Simulation summary

At the DFT (LDA) level, the (1 1 0) AgGaTe2 surface (space group I-42d) (11.1 Å film) (remark: doubtful: it includes the strain energy of another functional's geometry) shows a surface energy per unit area of 0.41 J/m².

At the DFT-PBEsol level, the (0 1 0) Fe3Ni surface (space group Cmmm) (7.8 Å film) shows a magnetic moment per atom of 2.16 Bohr magnetons per atom.

According to rev-vdW-DF2, kesterite Cu2Se4SnZn has a formation energy from the elements of -0.35 eV per atom. Experiment gives Cu2Se4SnZn (I-4) a formation enthalpy of -392 kJ/mol (calorimetry of direct synthesis from the elements).

At the MACE-MPA-0+D3(BJ) (machine-learned potential) level, the (100) surface of HfTiO4 (space group C2) (7.3 Å film) shows a surface energy per unit area of 1.21 J/m².

According to DFT-PBE, the (0 1 0) Ga8HfNa surface (space group C2/m) (6.7 Å film) has a DOS near EF (about ±0.2 eV) of 0.466 states/eV per atom.

At the DFT-PBEsol level, the (1 0 0) ordered W0.5Mo0.5N surface (space group Imm2) (8.5 Å film) shows a work function φ of 4.49 eV.

At the DFT-r2SCAN level, Al4Ga3P7 (space group R3m) shows a computed largest energy gap near the Fermi level of 1.875 eV and a computed energy gap between occupied and unoccupied states of 1.875 eV.

According to DFT-PBE, a neutral native yttrium interstitial (Y_i) in LiNaSe4Y2 (space group C2/m) (32-atom cell, from the pure elements) (remark: doubtful: it includes the strain energy of another functional's geometry) has a ΔEf of -0.14 eV.

According to DFT-PBE, Al3Co2InMn2 (space group Fmmm) has a volumetric mass density of 6.652 g/cm³, a mean nearest-neighbour distance of 2.574 Å, a unit-cell edge length a of 5.881 Å, a unit-cell parameter b of 8.452 Å, a lattice parameter c of 8.508 Å and an average bond length from Al to its 8 closest atoms of 2.580 Å.

At the DFT-PBEsol level, the (0 1 0) Ga2InPSb2 surface (space group Imm2) (8.6 Å film) shows an electron affinity of 4.34 eV.

According to rev-vdW-DF2, selenium incorporated on the iodine sublattice (SeI) in demicheleite-(I) (BiIS) (1 in 8) has a net spin magnetisation per cell of 0.998 μB and a highest spin moment of any atom of 0.400 μB.

At the PBE0@PBE level, a neutral vacancy on the hafnium sublattice (VHf) in HfSSe (space group P3m1) (under +1.5% of biaxial strain in the (0001) plane, 27-atom cell) shows a computed largest energy gap near the Fermi level of 2.605 eV and a computed energy gap between occupied and unoccupied states of 2.605 eV.

According to PBE+D3(BJ), the (11-20) HgMgSeTe surface (space group R3m) (11.2 Å film) has an ionization potential of 5.19 eV.

At the PET-OMat-S+D3(BJ) (machine-learned potential) level, ordered InSb0.75As0.25 (space group P-43m) shows a formation energy from the elements of -0.05 eV per atom.

According to DFT-PBEsol, a neutral La vacancy in Ba2LaNbO6 (space group C2/m) (40-atom cell) has a net spin magnetisation per cell of 3 μB and a highest spin moment of any atom of 0.510 μB.

At the MACE-MPA-0+D3(BJ) (machine-learned potential) level, brucite-type CdH2O2 shows a V/N of 10.1 Å^3/atom. In experiments on CdH2O2 (Cm), the volume is 9.85 Å³/atom (diffraction).

According to DFT-PBEsol, germanium incorporated on the silicon sublattice (GeSi) in CaPd2Si2 (space group I4/mmm) (1 in 10) has a DOS near EF (about ±0.4 eV) of 0.512 states/eV per atom.

At the DFT (LDA) level, Ta substituting for Mo (site 4 of 4) in Mo4IrPt3 (space group Pmm2) (12.5% Ta) (remark: doubtful: the average over energy may be far from the value at the Fermi level itself, and can even change the other way) shows a DOS near EF (about ±0.4 eV) of 0.620 states/eV per atom.

At the HSE06@PBE level, the (0 1 0) MgSe3Zn2 surface (space group Imm2) (18.3 Å film) shows a computed energy gap of 2.86 eV.

According to HSEsol, the (11-20) C2IY3 surface (space group P-3m1) (7.5 Å film) has an ionization potential of 3.17 eV.

At the DFT-PBEsol level, the (110) surface of TiMnGa2 (space group Pmmm) (4.4 Å film) shows a mean nearest-neighbour distance of 2.636 Å, a geometric slab thickness excluding atomic radii of 2.434 Å and a minimum interatomic distance of 2.624 Å.

At the PBE+D3(BJ) level, molybdenum incorporated on the niobium sublattice (MoNb) in NbS4Sb (space group P-6m2) (1 in 4) shows an energy of substitution of 0.83 eV.

At the PBE+D3(BJ) level, a 2D form of ordered SnS0.5Se1.5 (space group P-3m1) (2 layers) shows an electron affinity of 5.31 eV.

At the DFT-PBE level, chlorine incorporated on the tellurium sublattice (ClTe) (site 5 of 5) in ordered Mg0.4Cd0.6Te (space group P1) (1 in 15) (remark: doubtful: the moment doesn't fit the electron count, so bands are partly filled on this k-mesh) shows a net spin magnetisation per cell of 0.553 μB and a highest spin moment of any atom of 0.035 μB.

At the DFT-PBE level, the (11-20) surface of MgCdSe2 (space group P3m1) (6.5 Å film) shows a computed energy gap of 2.17 eV.

According to DFT-PBE, the (1 1 0) L21 Co2SnTi surface (6.4 Å film) has a work function φ of 4.03 eV.

At the DFT-PBE level, a neutral vacancy on the aluminum sublattice (VAl) (4-fold site) in AlLuO3 (space group Cm) (30-atom cell) shows a mean radial displacement of the defect's first coordination shell (positive outward) of 0.291 Å and a max. displacement of host atoms of 0.397 Å.

At the DFT-r2SCAN level, oxygen incorporated on the nitrogen sublattice (ON) in HfNZr (space group Pmn21) (1 in 8) shows an energy of substitution of -1.66 eV.

At the PBE+D3(BJ) level, a sheet of NiBr2 (space group R-3m) (3 layers) shows an ionization potential of 5.91 eV.

According to DFT-PBEsol, the (0 1 0) O2Zr surface (space group Pnma) (6.8 Å film) has an ionization potential of 5.77 eV.

At the DFT-PBEsol level, neutral antisite titanium on the molybdenum sublattice (TiMo) in MoNTi (space group P3m1) (27-atom cell, from the pure elements) shows a ΔEf of -1.59 eV.

According to PET-OMat-S (machine-learned potential), cadmium incorporated on the aluminum sublattice (CdAl) in Heusler AlRu2Ti (1 in 8) has an energy of substitution of 3.03 eV.